Computed values

## AgInOS in R3m
PBEsol results
cell volume per atom: 16.0 Å³/atom

## PtNi₇Ge₇Si in No. 8
LDA results
electronic density of states near the Fermi level (within about 0.4 eV): 0.305 states/eV per atom

## ZrNbN2 in P-6m2, +3% uniaxial strain along [11-20]
PBE results
lattice parameter c: 5.543 Å
mass density: 7.625 g/cc
average nearest-neighbour interatomic distance: 2.222 Å
minimum distance from Zr to its nearest neighbors: 2.279 Å
maximum first-shell bond length around zirconium: 2.311 Å
mean transverse strain ε_trans: -0.684 %

## aurous bromide in No. 141, P = 6 GPa
PBE results
lattice parameter a: 6.548 Å
mass density: 9.366 g/cc
ΔV/V: -24.77 %
lab value: AuBr (I41/amd) at ambient pressure: a = 6.94, c = 9.252 Å (diffraction); AuBr (phase not stated) at ambient pressure: density = 7.9 g/cm³

## RbAu3NI in P3m1
LDA results
remark: doubtful
electronic density of states near the Fermi level (within about 0.2 eV): 0.044 states/eV per atom

## In₂Al₃BN₆ in No. 156, cell parameters taken from Ga₂Al₃BN₆
revPBE results
hole conductivity effective mass (directional harmonic mean): 0.903 m_0

## CuIn₂Al₃O₈ in No. 8
PBE results
magnetic moment: 0.01 Bohr magnetons per atom

## WMoTe4, sheet, +1.5% uniaxial strain in its plane, at right angles to a shortest lattice vector, other dimensions held
PBEsol results
E_vac − E_VBM: 4.87 eV

## MnCoPd₂ in No. 47
revPBE results
electronic density of states near the Fermi level (within about 0.2 eV): 0.805 states/eV per atom
Fermi-surface average of v_F: 3.134 10⁵ m/s
spin polarization P close to the Fermi level: -62.53 %
maximum spin magnetic moment on a single atom: 3.650 μ_B

## NbP in P-6m2
PBEsol results
electronic density of states near the Fermi level (within about 0.2 eV): 0.252 states/eV per atom
Fermi-surface average of v_F: 3.199 10⁵ m/s

## Ba₂SrTi₃O₉ in No. 6, -1.2% biaxial strain parallel to (001)
r2SCAN results
average electron effective mass: 0.65 m_0

## Re₃Te₂Se₂Br, isolated sheet, biaxial strain ε_∥ = +1.5%
HSE06@PBE results
calculated band-gap energy: 1.66 eV

## PbSnF4 in C2221, started as C2221 (form 1)
HSE06@PBE results
calculated smallest valence-to-conduction band gap at the same k-point: 4.054 eV
lab value: PbSnF4 (fluorite, Fm-3m): band gap = 3.5 eV (quenched to room temperature)

## Bi4As in I4/mmm
r2SCAN+D3(BJ) results
remark: doubtful: it includes the strain energy of another functional's geometry
enthalpy of formation: 0.24 eV atom⁻¹

## Sr₂RuNbO₆ in No. 87, +0.75% biaxial strain parallel to (001)
PBE results
cell volume per atom: 12.9 Å³/atom

## ReMoO₆ in No. 123
PBEsol results
lattice parameter a: 3.764 Å
lattice parameter c: 7.542 Å
mass density: 5.875 g/cc
average nearest-neighbour interatomic distance: 1.870 Å
minimum distance from Mo to its nearest neighbors: 1.882 Å
maximum first-shell bond length around molybdenum: 1.922 Å